Compound  Symmetry  System  Method  Result  expt.
Bi2AlO5 (bismuth aluminum oxide)  P4/mmm  -  r²SCAN+rVV10  density 8.24 g/cm³; energy above competing phases 318 meV/atom; cohesive energy 4.49 eV/atom; states at Fermi level 0.37 per eV per atom  -
CuCoB2O5  P-1  -  r²SCAN+U  volume 10 Å³ per atom  -
BaSr7Ti4Tc4O24  P4/mmm  (110) facet  r²SCAN  surface energy 1.3 J/m²  -
Cs4SnGe8 (cesium tin germanide)  Cm  -  r²SCAN  calculated band gap 2.0 eV  -
vanadium monosulfide (VS)  P63/mmc  -  r²SCAN+rVV10  volume 15 Å³ per atom  volume = 14.21 Å³/atom (diffraction)
Ni12Ga7GeAs4  P-6m2  -  r²SCAN  volume 14 Å³ per atom  -
RhAu3Sb2 (rhodium gold antimonide)  P1  -  r²SCAN+rVV10  density 13.14 g/cm³; energy above competing phases 59 meV/atom; cohesive energy 4.00 eV/atom; states at Fermi level 0.24 per eV per atom  -
MgNiFeSnSe4  Pm  -  r²SCAN+rVV10  net moment 0.0 μB per atom  -
HfRuPo  F-43m  -  r²SCAN  volume 22 Å³ per atom  -
LiSbN2  R-3m  -  r²SCAN  calculated band gap 2.6 eV  -
CoRh2Te4 (cobalt rhodium telluride)  Fd-3m  -  HSE  calculated least direct gap 0.75 eV  -
VNiSi2 (vanadium nickel silicide)  I4/mmm  -  r²SCAN  volume 12 Å³ per atom  -
Fe2GaCrO6  Cm  -  r²SCAN+U  largest atomic moment 3.96 μB; magnetisation 0.32 T; lead of parallel spins over the best other order -144.9 meV per magnetic atom  -
rhombohedral LaFeO3  R-3c  -  r²SCAN+U  largest atomic moment 3.92 μB; magnetisation 0.00 T; lead of parallel spins over the best other order -252 meV per magnetic atom  LaFeO3 (Pnma): ordered moment = 4 μB (for Fe, 290 K, neutron powder diffraction), saturation magnetisation = 0.008294 T (weak ferromagnetism of canted antiferromagnet)
manganese germanium nitride (MnGeN2)  Pna21  (110) facet  r²SCAN  surface energy 1.7 J/m²  -
CaNF  C2/m  -  r²SCAN  energy of formation -2.4 eV per atom  -